Task: estimate the B3LYP result for full-Heusler Ni2HfSn.
Answer: lattice parameter a 6.307 Å
Experimentally, it has a = 6.237 Å (AlCu2Mn type, powder).

Task: estimate the revPBE result for rutile PbO2.
Answer: lattice parameter a 5.138 Å and c 3.446 Å
Experiment gives it a = 4.98, c = 3.4 Å (rutile type, X-ray diffraction).

Task: estimate the GGA-PBE result for α-SrSiO3.
Answer: lattice parameter a 12.483 Å, unit cell dimension b 7.232 Å, c 10.981 Å and β 111.68 degrees
Experiment gives SrSiO3 (C2/c) a = 12.305, b = 7.129, c = 10.861 Å (single crystal, single-crystal diffraction, on the paper's own axes).

Task: estimate the PBE0 result for Heusler LiPd2Ge.
Answer: lattice parameter a 6.019 Å
Experimentally, it has a = 6.01 Å (Heusler (L2_1A type), X-ray diffraction).

Q: What does B3LYP give for CdCl2-type NiI2 (remark: it relaxed far from the starting structure)?
A: The lattice parameter a is 4.061 Å and the c is 29.328 Å.
In the lab, NiI2 (R-3m) shows a = 3.892 Å (CdCl2 type).

Task: estimate the AM05 result for orthorhombic Eu3In2P4 (space group Pnnm).
Answer: lattice parameter a 6.404 Å, unit cell dimension b 15.731 Å and c 4.242 Å
As measured, it has a = 6.699, b = 16.097, c = 4.271 Å (90 K, diffraction, on the paper's own axes).

Task: estimate the r²SCAN+D3 result for SrAuSi3 (space group I4mm).
Answer: lattice parameter a 4.392 Å and c 9.880 Å
Measurements on it find a = 4.409, c = 9.947 Å.

Task: estimate the revPBE+D3 result for Cs2AgVS4 (space group Fddd).
Answer: lattice parameter a 5.784 Å, unit cell dimension b 14.064 Å and c 24.065 Å
When Cs2AgVS4 (Fddd) is measured, a = 5.846, b = 13.943, c = 24.241 Å (diffraction, on the paper's own axes).